We ran vdW-DF3-opt1 on tetragonal MoB ([110]–[001] shear strain: +2.25%) and found that its density of states within about 0.2 eV of the Fermi energy is 0.339 states/eV per atom, its E(ε) − E(0) is 3.519 meV per atom and its σ_shear is 4.886 GPa.
We ran r²SCAN on CaNi3ZnAl [P2/m] (-1.5% uniaxial strain along [100], other dimensions held) and found that its calculated band-gap energy is 0.00 eV.
We ran BEEF-vdW on Pt5Au [P4/mmm, No. 123] (under biaxial strain of +1.2% in the (001) plane) and found that its density of states within about 0.2 eV of the Fermi energy is 1.562 states/eV per atom, its E(ε) − E(0) is 1.933 meV per atom and its mean in-plane stress σ_∥ (positive = tensile) is 1.538 GPa.
We ran HSE06 on TaTi2Mo3 [P4/mmm, No. 123] and found that its density of states within about 0.2 eV of the Fermi energy is 1.164 states/eV per atom.
We ran evGW@r2SCAN on As4Se3Te3 [Cm, No. 8] (under biaxial strain of -2% in the (100) plane) and found that its calculated band-gap energy is 0.82 eV. In experiments on unstrained As2Se1.5Te1.5 (alloy, amorphous), the optical gap is 0.94 eV (optical absorption edge).
We ran r2SCAN+D3(BJ) on H2InI3Br2 [P1, No. 1] and found that its V/N is 34.2 Å3/atom.
We ran v2-sregTM on MgZn2O3 [I4/mmm, No. 139] (under an applied pressure of 1.5 GPa) and found that its calculated minimum direct energy gap is 3.013 eV. Measurements on MgZn2O3 (alloy, P63mc) find a band gap of 3.99 eV (film, optical transmission).
We ran r²SCAN on CuAlI4 [I-4, No. 82] and found that its calculated band-gap energy is 3.06 eV.
When TaVW2 [P2/m, No. 10] is calculated with HSE06, the density of states within about 0.2 eV of the Fermi energy is 0.689 states/eV per atom and the mean magnitude of the group velocity on the Fermi surface is 5.681 10⁵ m/s.
When InGaSe3 [Cc] is calculated with PBEsol, the θ_D from the mean sound velocity is 193.6 K.
We ran TM on MgPb2Sn2Te5 [Imm2, No. 44] (remark: doubtful: the gap is so narrow that the bands may be inverted) and found that its hole conductivity effective mass (directional harmonic mean) is 0.197 m_0.
When Y3CuO6 [P-1, No. 2] is calculated with HSE06, the calculated band-gap energy is 2.26 eV.
We ran r²SCAN on Si2GeSn [Pmm2] and found that its density of states within about 0.2 eV of the Fermi energy is 0.062 states/eV per atom.
We ran HSE06 on MgSc2In [Fm-3m] (remark: doubtful: it includes the strain energy of another functional's geometry) and found that its heat of formation is -0.35 eV/atom.
We ran TASK on Cs2NaAsCl6 [Fm-3m, No. 225] and found that its calculated minimum direct energy gap is 4.160 eV.
We ran PBEsol on Ag2HgSnS2TeSe [P1, No. 1] and found that its heat of formation is -0.19 eV/atom.